DFT results

HSE06 hybrid DFT gives selenium replacing tellurium (next to 1 Cd and 3 Zn) in trigonal Cd2Zn2S3Te (No. 156) (1 out of 6) (remark: doubtful) a calculated largest energy gap near the Fermi level of 0.367 eV.
r²SCAN+D3(BJ) gives a two-dimensional structure of trigonal YInSe3 (No. 156) (2-layer slab) an average nearest-neighbor distance ⟨dNN⟩ of 2.636 Å, a vertical distance between the top and bottom atoms of 16.58 Å and an average layer spacing d_avg of 9.832 Å.
r²SCAN+rVV10 gives indium replacing vanadium in tetragonal Ba2VS4 (No. 139) (1 out of 5) (remark: doubtful: it includes the strain energy of another functional's geometry) a substitution energy E_sub of 1.7 eV.
r2SCAN meta-GGA predicts that the (111) facet of L12 YTl3 (slab thickness = 10.8 Å) has a work function Φ of 3.8 eV.
HSEsol predicts that antimony replacing bismuth in half-Heusler ScNiBi (1 out of 8) has a calculated largest energy gap near the Fermi level of 0.294 eV and a calculated E_LUMO − E_HOMO of 0.294 eV.
DFT (PBEsol) predicts that ruthenium replacing indium in monoclinic indium germanate (1 out of 6) has a substitution energy E_sub of 3.4 eV.
DFT (PBEsol) gives tetragonal Pd3Te (No. 82) an elastic modulus C33 of 183.1 GPa, an elastic modulus C44 of 4.60 GPa, a VRH Poisson's ratio of 0.468, a longitudinal wave velocity of the polycrystalline aggregate of 3.883 km/s, a vt (polycrystal) of 0.954 km/s and a Debye temperature (elastic) of 126.4 K.
r2SCAN meta-GGA predicts that Ga substituting for Ge (next to 3 Hf and 6 Rh) in HfRhGe (P31m) (1 in 9) has a density of states N(E) averaged over approximately EF ± 0.4 eV of 0.534 states/eV per atom.
MACE-MPA-0 (machine-learned potential) gives a neutral Te-on-Cd antisite (site 5 of 6) in Cd6HgTe7 (R3m) (42-atom cell, from the pure elements) an energy of formation of 2.0 eV.
DFT (PBEsol) gives the (100) facet of tetragonal Cd4ZnS4Te (No. 119) (slab thickness = 8.3 Å) a calculated smallest direct gap of 0.983 eV.
r²SCAN+rVV10 predicts that triclinic V2Pt2S3Se5 (No. 1) has a unit-cell parameter a of 3.547 Å, a b-axis lattice constant of 5.860 Å and a length of lattice vector c of 12.09 Å.
r2SCAN meta-GGA predicts that the (001) facet of monoclinic Zr2IrP (No. 11) (slab thickness = 7.1 Å) has an average nearest-neighbor distance ⟨dNN⟩ of 2.562 Å, a film thickness measured between the outermost atomic centers of 5.476 Å and a minimum distance between any two atoms of 2.446 Å.
HSE06 hybrid DFT predicts that a neutral Ta vacancy in Ta4WRu3 (I4/mmm) (32-atom cell, from the pure elements) (remark: doubtful: it includes the strain energy of another functional's geometry) has an energy of formation of 1.9 eV.
AM05 predicts that Be substituting for Cu in delafossite LaCuO2 (R-3m) (12.5% Be) (remark: doubtful: the moment doesn't fit the electron count, so bands are partly filled on this k-mesh) has a total spin moment ms of the cell of 0.840 Bohr magnetons and a maximum spin magnetic moment on a single atom of 0.021 Bohr magnetons.
PET-OMAD-S (machine-learned potential) predicts that tetragonal RbLiZnSe2 (No. 119) has a bulk modulus of 27 GPa.
HSE06 hybrid DFT predicts that the (11-20) facet of trigonal Ba2CdZnO2S2 (No. 156) (slab thickness = 10.2 Å) has a surface energy γ of 0.5 J/m².
HSE03 gives the (0001) facet of ilmenite-type sodium manganese trichloride (slab thickness = 12.3 Å) (remark: doubtful: the result may have an error that comes from the set-up or the analysis) a maximum spin magnetic moment on a single atom of 4.609 Bohr magnetons.
MACE-MPA-0 (machine-learned potential) gives hexagonal Ti3Ir2NiGa3 (No. 189) a bulk modulus of 146 GPa.
HSE06 hybrid DFT predicts that orthorhombic In3BP4 (No. 25) has a formation energy per atom of -0.1 eV per atom.
DFT (PBEsol) predicts that neutral antisite palladium on the indium sublattice in trigonal La3Pd2CuIn3 (No. 157) (27-atom cell, chemical potentials of the pure elements) has an energy of formation of 0.2 eV.
r2SCAN meta-GGA predicts that monoclinic InGa6N4Sb3 (No. 8) has a D_calc of 6.177 g/cm³, an average nearest-neighbor distance ⟨dNN⟩ of 2.134 Å, a unit-cell parameter a of 14.13 Å, a b-axis lattice constant of 3.219 Å, a length of lattice vector c of 11.29 Å and a cell angle beta (conventional cell) of 91.29 degrees.
r2SCAN meta-GGA predicts that the (010) facet of monoclinic ScPb2BiO6 (No. 14) (slab thickness = 5.8 Å) has a conduction band minimum below the vacuum level of 3.6 eV.
HISS+SOC gives the (0001) surface of Rh3Ga2Al2 (R-3m) (20.2 Å film) a calculated bandgap energy of 0.0 eV.
DFT (PBEsol) gives aluminum replacing zinc (site 2 of 3) in monoclinic Mg3Cd2Zn3Se8 (No. 6) (1 out of 6) (remark: doubtful) a substitution energy E_sub of 0.8 eV.
DFT (PBEsol) predicts that monoclinic Ba4Sr2N3H3 (No. 12) has a formation energy per atom of -0.6 eV per atom.
HSE06 hybrid DFT gives the (100) facet of orthorhombic YAlN2 (No. 33) (slab thickness = 11.9 Å) an ionization potential of 3.7 eV.
r²SCAN+SOC gives the (110) facet of tetragonal HfIr8 (No. 139) (slab thickness = 11.6 Å) a calculated bandgap energy of 0.0 eV.
HSE06 hybrid DFT predicts that a neutral vacancy on the yttrium sublattice in monoclinic Y2MnNiO6 (No. 12) (40 atoms/cell) has a calculated largest energy gap near the Fermi level of 1.492 eV, a calculated E_LUMO − E_HOMO of 0.000 eV, a total spin moment ms of the cell of 17 Bohr magnetons and a maximum spin magnetic moment on a single atom of 3.189 Bohr magnetons. Experimentally, Y2MnNiO6 (P21/c) has an optical gap of 1.68 eV (assuming direct allowed transitions, at an unstated temperature, from a Tauc plot of absorption, on a polycrystal with some impurity phases).
r²SCAN-L predicts that Cu5Si10Ge2P13 (Cm) (close pair) (remark: doubtful: it includes the strain energy of another functional's geometry) has an E_int of the pair (< 0 for attraction) of -0.690 eV.
DFT-LDA predicts that a two-dimensional structure of rhombohedral CaGe2P2 (No. 166) (1L) has a formation energy per atom of -0.4 eV per atom.
DFT-LDA gives the (001) facet of tetragonal ZrCo4Ge6 (No. 121) (slab thickness = 4.3 Å) (remark: doubtful: it includes the strain energy of another functional's geometry) a surface energy γ of 1.8 J/m².
PBE0 predicts that La substituting for Ba in BaV3O8 (P21/m) (1 in 4) has a calculated E_LUMO − E_HOMO of 1.215 eV, a total spin moment ms of the cell of 5 Bohr magnetons and a maximum spin magnetic moment on a single atom of 0.820 Bohr magnetons.